1. In4Se3 in R-3m, on the lattice of In4Te3: HSE06 hybrid DFT density of states within about 0.2 eV of the Fermi energy 0.354 states/eV per atom
2. V2Pd in Fmmm: rSCAN density of states within about 0.2 eV of the Fermi energy 0.984 states/eV per atom, Fermi-surface average of vF 3.259 10⁵ m/s
3. CuPdNi2Ge2 in P4mm: DFT-LDA density of states within about 0.2 eV of the Fermi energy 0.482 states/eV per atom
4. CoB in P63/mmc: PBEsol+SOC density of states within about 0.2 eV of the Fermi energy 0.202 states/eV per atom
5. FeGa2Si in P63/mmc, -3.6% biaxial strain in the (0001) plane: vdW-DF3-opt1 density of states within about 0.2 eV of the Fermi energy 0.459 states/eV per atom, strain energy per atom 40.91 meV per atom, mean in-plane stress σ∥ (positive = tensile) -13.99 GPa
6. tetragonal YAgGa2Al in I-4m2, no. 119: PBEsol+SOC density of states within about 0.2 eV of the Fermi energy 0.209 states/eV per atom
7. tetragonal AuSn2 in I4/mcm, no. 140: HSE06 hybrid DFT (remark: doubtful: it relaxed to a cell whose proportions differ from the given one's by over 8%) density of states within about 0.2 eV of the Fermi energy 0.363 states/eV per atom
8. L12 AlCu3 in Pm-3m, at 3 GPa: DFT-LDA density of states within about 0.2 eV of the Fermi energy 0.287 states/eV per atom, Fermi-surface average of vF 11.00 10⁵ m/s
9. orthorhombic VRh2Ag in Ama2, no. 40: HSE06 hybrid DFT density of states within about 0.2 eV of the Fermi energy 0.320 states/eV per atom
10. cubic ZrSi in Fm-3m, no. 225: optPBE-vdW density of states within about 0.2 eV of the Fermi energy 0.251 states/eV per atom, Fermi-surface average of vF 4.364 10⁵ m/s, relative energy vs. the Cmcm polymorph 184.8 meV per atom
11. monoclinic ordered Y2In1.5Ga0.5Se in Pm, no. 6, ε_[010] = +2.4%, uniaxial: DFT-LDA density of states within about 0.2 eV of the Fermi energy 0.242 states/eV per atom
12. cubic NiS in F-43m, no. 216: DFT (PBEsol) density of states within about 0.2 eV of the Fermi energy 0.956 states/eV per atom, Fermi-surface average of vF 5.316 10⁵ m/s, shear modulus (VRH average) 18.91 GPa, E_Hill 54.00 GPa, relative energy vs. the R3m polymorph 70.58 meV per atom, ν (Hill average) 0.428
13. Ir2Ni in P-3m1, +1% uniaxial strain along [11-20]: DFT (PBEsol) density of states within about 0.2 eV of the Fermi energy 1.310 states/eV per atom, Fermi-surface average of vF 3.885 10⁵ m/s, largest local spin magnetic moment μ_spin 0.033 μ_B, strain energy per atom 2.041 meV per atom, axial stress under uniaxial loading (tensile positive) 4.812 GPa
14. BaCaAuAg in Amm2: WC density of states within about 0.2 eV of the Fermi energy 0.638 states/eV per atom, Fermi-surface average of vF 4.600 10⁵ m/s
15. tetragonal W3Fe5 in P4/mmm, no. 123, at 3 gigapascals: DFT-LDA density of states within about 0.2 eV of the Fermi energy 1.041 states/eV per atom, spin polarisation near the Fermi level -6.87 %, largest local spin magnetic moment μ_spin 1.707 μ_B
16. L12 Pt3Ag in Pm-3m, +2% uniaxial strain along [110]: optB88-vdW density of states within about 0.2 eV of the Fermi energy 0.976 states/eV per atom, Fermi-surface average of vF 3.953 10⁵ m/s, strain energy per atom 2.887 meV per atom, axial stress under uniaxial loading (tensile positive) 2.602 GPa
17. tetragonal Nb5In in P4/mmm, no. 123, +3.6% equibiaxial strain in (001): optB88-vdW density of states within about 0.2 eV of the Fermi energy 0.820 states/eV per atom, strain energy per atom 35.12 meV per atom, mean in-plane stress σ∥ (positive = tensile) 7.870 GPa
18. orthorhombic Ta4C3Si in Pmm2, no. 25: TPSS density of states within about 0.2 eV of the Fermi energy 0.307 states/eV per atom
19. L21 Co2FeAl, ε_[111] = -1.5%, uniaxial: r2SCAN meta-GGA density of states within about 0.2 eV of the Fermi energy 0.265 states/eV per atom, Fermi-surface average of vF 6.266 10⁵ m/s, spin polarisation near the Fermi level 40.90 %, largest local spin magnetic moment μ_spin 2.940 μ_B, strain energy per atom 3.097 meV per atom, axial stress under uniaxial loading (tensile positive) -6.081 GPa; vs expt.: CoFe0.5Al0.5 (Pm-3m): ordered moment 2.68 μB (film, 10 nm, for Fe, 300 K, XMCD sum rules)
20. CoAuAg2 in R3m, on the lattice of PtAuAg2: DFT (PBEsol) density of states within about 0.2 eV of the Fermi energy 0.819 states/eV per atom, Fermi-surface average of vF 3.848 10⁵ m/s, spin polarisation near the Fermi level -65.38 %, largest local spin magnetic moment μ_spin 1.852 μ_B
21. V6Mo in R-3, +3% biaxial strain in the (0001) plane, other dimensions held: DFT (PBEsol) density of states within about 0.2 eV of the Fermi energy 1.541 states/eV per atom, strain energy per atom 31.11 meV per atom, mean in-plane stress σ∥ (positive = tensile) 11.62 GPa
22. cubic Ni3InN in Pm-3m, no. 221: rMS-RPBEl density of states within about 0.2 eV of the Fermi energy 0.355 states/eV per atom
23. tetragonal SrIn2 in I41/amd, no. 141: DFT (PBEsol) density of states within about 0.2 eV of the Fermi energy 0.572 states/eV per atom, direction-averaged Drude plasma frequency 4.065 eV, basal-plane Drude plasma energy ħω_p 4.292 eV, bare c-axis plasma frequency ωp,c 3.568 eV, direction-averaged ρλ 17.55 10⁻¹⁶ Ω m², in-plane ρλ product 15.12 10⁻¹⁶ Ω m²
24. monoclinic Sn2NbTe6 in C2/m, no. 12: optPBE-vdW density of states within about 0.2 eV of the Fermi energy 0.574 states/eV per atom